Calculated properties

DFT-PBE gives α-cristobalite silica [P41212, No. 92] an atomic volume of 15 Å^3/atom. Measurements on it find a volume of 14.11 Å³/atom (10 K, diffraction).

revPBE predicts that L11 CuPt has a formation enthalpy of -0.2 eV/atom.